[PBEsol] ordered Hf0.5Ti0.5Se2 [I-4m2], P = 5 GPa: mean atomic volume = 21.1 Å³/atom
[SevenNet-l3i5+D3(BJ) (machine-learned potential)] wurtzite AlN [P63mc], -4.5% biaxial strain in the (11-20) plane: mean atomic volume = 9.9 Å³/atom [experiment: unstrained AlN (P63mc): volume 10.43 Å³/atom (diffraction)]
[PBEsol] intermetallic NiCuAl [I4mm]: mean atomic volume = 11.7 Å³/atom
[EAM (force field)] intermetallic Fe3Co [P4/mmm]: mean atomic volume = 11.5 Å³/atom